Simulation summary

When BeO in F-43m (+3% biaxial strain in the (001) plane) is calculated with r²SCAN, the average volume per atom is 7.1 Å^3/atom. Measurements on unstrained BeO (P63mc) find a volume of 6.90 Å³/atom (diffraction).

When LaInO3 in P63/mmc is calculated with MACE-MPA-0+D3(BJ) (machine-learned potential), the average volume per atom is 15.8 Å^3/atom. Experimentally, LaInO3 (Pnma) has a volume of 13.97 Å³/atom (295 K, diffraction).

When Ba4CaO5 in I4/m is calculated with r²SCAN, the average volume per atom is 19.8 Å^3/atom.

We ran GGA-PBEsol on Cs3FH2 in Immm (+1.5% biaxial strain parallel to (001)) and found that its average volume per atom is 29.4 Å^3/atom.

We ran mBEEF on N2SiSr in I-42d and found that its average volume per atom is 13.2 Å^3/atom. As measured, N2SiSr (P21/c) has a volume of 13.81 Å³/atom (diffraction).

When BaSi3Zn in I4mm is calculated with HSE06, the average volume per atom is 20.5 Å^3/atom.

When Al2InZr in I-4m2 is calculated with WC, the average volume per atom is 18.7 Å^3/atom.

When S in C2221 (-1.5% biaxial strain parallel to (001)) is calculated with PET-OMAD-S+D3(BJ) (machine-learned potential), the average volume per atom is 20.9 Å^3/atom. Measurements on unstrained S (Fddd) find a volume of 25.52 Å³/atom (diffraction).